Calculated properties

compound, space group, system, theory, remark, result, experiment
cubic aluminum, Fm-3m, -, MS2, -, bulk modulus 83 GPa, bulk modulus 70 GPa (approximate)
brownmillerite Sr2Co2O5, Ima2, -, BEEF-vdW, -, volume 13.6 Å³ per atom, volume 13.36 Å³/atom (diffraction)
thio-LISICON Li4GeS4, -, geometry optimized with r2SCAN, HSE06, -, theoretical band gap 3.65 eV, band gap 4.13 eV (orthorhombic)
spinel mercury chromium sulfide, -, -, rVV10, -, lattice constant a 10.384 Å, "a = 10.256 Å (normal cubic spinel, 300 K, powder XRD)"
LiIn, Fd-3m, -, PBEsol, -, isotropic shear modulus 14.1 GPa; isotropic Young's modulus 37.7 GPa; isotropic Poisson's ratio 0.337; elastic constant C11 43.1 GPa; elastic constant C12 36.1 GPa; elastic constant C13 36.1 GPa, "C11 55.89 GPa (single crystal, 293 K, ultrasonic), C12 41.69 GPa (single crystal, 293 K, ultrasonic)"
fluorite-type strontium chloride, Fm-3m, -, r2SCANh, -, theoretical least direct gap 6.73 eV, band gap 7.5 eV
monoclinic KEuPSe4, P21/m, after r2SCAN+rVV10 structural relaxation, HSE06, -, theoretical band gap 1.55 eV, band gap 1.88 eV
TiMn2, P63/mmc, -, "PET-OMATPES (a learned potential that was trained on r2SCAN), at its own relaxed structure and not DFT's", -, formation energy -0.21 eV per atom, "formation enthalpy -86.75 kJ/mol (298 K, drop calorimetry)"
tetragonal Na3WO4Cl, P4/nmm, geometry optimized with r2SCAN, HISS, -, theoretical band gap 7.06 eV, -
α-calcium tetraborate, -, -, "MACE-MPA-0 (a learned potential that was trained on PBE), at its own relaxed structure and not DFT's", -, volume 10.3 Å³ per atom, -
columbite-type nickel niobate, -, -, r2SCAN+D3, -, formation energy -2.56 eV per atom, -
triclinic silver dimolybdate, -, -, PBE+D3, -, formation energy -1.42 eV per atom, -
B2 RuGa, -, -, RPBE, -, lattice constant a 3.048 Å, a = 3.01 Å (CsCl type)
YBCO (Ba2YCu3O7), -, -, revPBE, -, spin moment of Cu 0.00 μB, -
orthorhombic CsBi3Se5, Pnma, -, MS2, -, lattice constant a 22.977 Å; lattice constant b 4.158 Å; lattice constant c 12.396 Å, "a = 22.74, b = 4.171, c = 12.472 Å (293 K, diffraction, on the paper's own axes)"
covellite CuS, P63/mmc, -, SCAN, -, lattice constant a 3.760 Å; lattice constant c 16.330 Å, "a = 3.794, c = 16.332 Å (hP12)"
monoclinic Tl2Hg3Se4, C2/c, -, BLYP, it relaxed far from the starting structure, lattice constant a 13.799 Å; lattice constant b 7.056 Å; lattice constant c 17.990 Å; cell angle β 113.02 degrees, -
hexagonal dinickel phosphide, P-62m, -, rVV10, -, magnetic moment 0.00 μB per atom, -
rock-salt RbF, Fm-3m, -, vdW-DF-cx, -, longitudinal speed of sound 3.44 km/s; transverse speed of sound 1.93 km/s; Debye temperature 222 K, "longitudinal speed of sound 3.416 km/s (rock salt, 295 K, Hill average of single-crystal constants, ultrasonic pulse), transverse speed of sound 1.82 km/s (rock salt, polycrystal), Debye temperature 224 K (from elastic constants)"
Th3P4-type La3Se4, -, -, vdW-DF2, -, lattice constant a 9.397 Å, a = 9.06 Å (diffraction)
greenockite (cadmium sulfide), -, -, r2SCAN+D3, -, formation energy -0.80 eV per atom, "formation enthalpy -162 kJ/mol, or -0.84 eV/atom (α (hexagonal), 298 K)"
rutile (titanium dioxide), -, -, HSE06, -, volume 10.3 Å³ per atom, volume 10.41 Å³/atom (diffraction)
tetragonal LuAg2, I4/mmm, -, RPBE, -, volume 21.5 Å³ per atom, -
CaCu5-type lanthanum pentanickel, P6/mmm, -, rVV10, -, volume 14.7 Å³ per atom, volume 14.42 Å³/atom (diffraction)
chalcopyrite silver gallium sulfide, -, -, BEEF-vdW, without LO-TO splitting, highest zone-center phonon 330 cm⁻¹, highest zone-centre phonon 368.3 cm⁻¹ (E(TO) mode)
mullite-type BiMn2O5, -, -, MS2, -, theoretical band gap 1.22 eV, band gap 1.2 eV (approximate value)
BaMnO3, P63mc, on the r2SCAN+U structure, B3LYP, -, theoretical band gap 4.18 eV, -
monazite neodymium phosphate, -, -, PBE, "of the electrons alone, at long wavelengths", refractive index 1.87; birefringence 0.0830, "refractive index 1.795 (monazite, at 589 nm, middle principal value, natural mineral)"
tetragonal europium diselenide, I4/mcm, -, r2SCAN0, -, spin moment of Eu 6.95 μB, -
1T-titanium diselenide, P-3m1, -, r2SCAN+D3, -, volume 21.8 Å³ per atom, volume 21.80 Å³/atom (diffraction)
hexagonal palladium silicide, -, -, r2SCAN+D4, -, longitudinal speed of sound 5.35 km/s; transverse speed of sound 2.43 km/s; Debye temperature 329 K, "Debye temperature 337 K (calorimetric, low-temperature specific heat)"
rhombohedral beryllium silicate, R-3, -, B3LYP, -, static dielectric constant 6.0, "static permittivity 6.21 (phenacite, single crystal, at 1 MHz, average over directions, two-terminal with edge corrections)"